At the PBE level, TiWN2 (R-3m) shows a volume of 9.9 Å³ per atom. At the MACE-MPA-0 (machine-learned potential) level, TiPbCSn (P3m1) shows a volume of 21.4 Å³ per atom. At the WC level, alpha-PbF2 shows a volume of 15.8 Å³ per atom. When it is measured, the volume is 16.01 Å³/atom (diffraction). At the PBE level, AlZrN2 (P-3m1) (on the lattice of AlMoN2) shows a density of states within about 0.2 eV of the Fermi level of 0.207 states/eV per atom and a mean Fermi velocity of 7.809 10⁵ m/s. At the PBEsol level, Hf5CN4 (I4/m) (remark: doubtful: it includes the strain energy of another functional's geometry) shows a formation energy of -1.82 eV per atom. According to PBEsol, Hf5NbN6 (hafnium niobium nitride) (C2/m) (-1% uniaxial strain along [100]) has a volume of 11.1 Å³ per atom. According to HSE06@PBE, a two-dimensional (2D) nanosheet of HgGeBr6 has a computed band gap of 2.49 eV. At the PBEsol level, CrSBr (Pmmn) (spins alternating (010) planes) shows a largest spin moment on one atom of 2.646 μB. Experimentally, CrSBr (orthorhombic FeOCl-type, Pmmn) has an ordered moment of 3.09 μB (for Cr, 1.8 K, neutron powder diffraction). At the PBEsol level, intermetallic Fe2Co3Ni3 (P4mm) (-2.25% uniaxial strain along [110], other dimensions held) shows a magnetic moment of 1.44 μB per atom. At the PET-MAD-S 1.6 (machine-learned potential) level, K3W4O12 (potassium tungsten oxide) (Im-3m) (+1% uniaxial strain along [001]) shows a volume of 12.5 Å³ per atom. According to LDA, SnMoTe4 (tin molybdenum telluride) (P3m1) (at 4 GPa) has a density of states within about 0.2 eV of the Fermi level of 0.640 states/eV per atom. At the r²SCAN level, ordered Sr0.5Ca0.5ZrO3 (Fm-3m) (remark: doubtful: it includes the strain energy of another functional's geometry) shows a formation energy of -3.52 eV per atom. At the SevenNet-0 (machine-learned potential) level, Ta2NbN3 (tantalum niobium nitride) (P3) shows a lowest optical phonon at the zone centre (negative if imaginary) of 90.52 cm⁻¹. According to PBE, TiC (Fm-3m) (on the lattice of VC) has a density of states within about 0.2 eV of the Fermi level of 0.138 states/eV per atom. According to HSE06, GaAlO3 (R3c) (+1% uniaxial strain along [1-100], other dimensions held) has a computed band gap of 5.66 eV. In the lab, GaAlO3 (alloy, R-3c) shows a band gap of 6.45 eV (film, XPS energy-loss onset). At the HSEsol level, RbFe2Se3 (Cmcm) (on the lattice of CsFe2Se3) shows a largest spin moment on one atom of 3.623 μB.